Calculated properties

compound & space group & case & functional & result & expt. \\
\hline
Pt3 S1 Se2 Te3 & #156 & nanosheet, 1 layer & PBE+D3(BJ) & cleavage energy 0.86 J/m² & - \\
CdHgTe2 & P-4m2 & - & DFT (PBEsol) & density 6.867 g/cm³; mean distance to the nearest neighbour 2.813 Å; mean distance from Hg to its 4 nearest neighbours 2.819 Å; mean distance from Cd to its 4 nearest neighbours 2.811 Å & - \\
PdSeS & Pca21 & (100) surface, 11.6 Å film & DFT (PBE) & computed band gap 0.00 eV & bulk PdSeS (alloy, Pbca): band gap = 0.65 eV \\
ScAl3 & P4/mmm & under -1.5% of biaxial strain in the (001) plane & DFT (PBEsol) & density of states within about 0.4 eV of the Fermi level 0.327 states/eV per atom & - \\
PdAg3 & Pnnm & (100) surface, 7.5 Å film & EAM (force field) & surface energy 1.08 J/m² & - \\
CuO & P42/mmc & (101) surface, 7.6 Å film & DFT (PBE) & work function 5.53 eV & CuO (C2/c): work function = 5.34 eV (photoelectric threshold of semiconductor, surface possibly not fully clean) \\
Cd1 S1 Se1 Zn1 & #156 & (11$\bar{2}$0) facet, 8.1 Å film & PBE0@PBE & computed band gap 3.69 eV & Cd0.5Zn0.5S0.5Se0.5 (wurtzite, P63mc): band gap = 2.45 eV (film, 300 K, optical transmission) \\
Co4 Mo1 V1 & #12 & - & DFT (PBE) & mean distance from Co to its 12 nearest neighbours 2.551 Å & - \\
Ba2ZrTaO6 & Fm-3m & - & r2SCAN meta-GGA & bulk modulus 177 GPa & - \\
Cu4 K1 Se3 & #123 & barium dopant on a potassium site (Ba$_\text{K}$), 1 in 4 & r2SCAN meta-GGA & lattice constant a 3.989 Å; lattice constant c 9.745 Å; mean distance from the doped site to its 8 nearest neighbours 3.401 Å; change in volume per atom -0.310 % & - \\
B2 C14 Cs1 Rb1 & #44 & - & DFT (PBEsol) & density 2.655 g/cm³; mean distance to the nearest neighbour 1.634 Å; lattice constant a 5.057 Å; lattice constant b 11.54 Å; lattice constant c 8.748 Å; mean distance from Cs to its 12 nearest neighbours 3.289 Å & - \\
Ge1 Se6 Sn2 & #162 & nanosheet, 1 layer & PET-OMAD-S+D3(BJ) (machine-learned potential) & cleavage energy 0.58 J/m² & - \\